Computed values

According to HSE06@PBE, a two-dimensional crystal of orthorhombic thallium monofluoride (Pbcm, orthorhombic) (1 layer) has a computed band-gap energy of 4.60 eV.
According to r²SCAN+D3(BJ), α-diarsenic tritelluride has an average volume per atom of 29.0 A^3/atom. In the lab, As2Te3 (C2/m) shows a volume of 28.45 Å³/atom (diffraction).
According to PBEsol+D3(BJ), the (010) surface of Cd3ZnSe4 (Cm) (6.3 Å film) has an electron affinity χ of 3.74 eV.
At the GGA-PBE level, the (001) facet of ordered Sn0.5Ge0.25Si0.25 (C2/m, monoclinic) (7.5 Å film, hydrogen-capped) shows a z_max − z_min of the non-H nuclei in the slab of 5.700 Å and a minimum pair distance r_min (H atoms omitted) of 2.469 Å.
According to DFT-LDA, B2NP (P3m1) has a computed band-gap energy of 0.22 eV.
At the HSE06@PBE level, a slab cut parallel to the (110) plane of gallium(III) antimonide (about 9 Å thick) shows a computed band-gap energy of 0.97 eV.
According to RPBE, alpha-germanium has a density of states within about 0.4 eV of the Fermi energy of 0.046 states/eV per atom and an ω_max(Γ) of the simulation cell of 286.4 cm^-1.
According to LAK, a neutral interstitial carbon atom in elemental magnesium (Fm-3m, cubic) (27-atom cell, from the pure elements) (remark: doubtful: it includes the strain energy of another functional's geometry) has an energy of formation of 0.85 eV.